Simulation summary

Experimentally, Cu (Fm-3m) has a volume of 11.50 Å³/atom (diffraction). Cu in Fm-3m was studied in DFT (PBE), where its atomic volume equals 11.9 A^3/atom.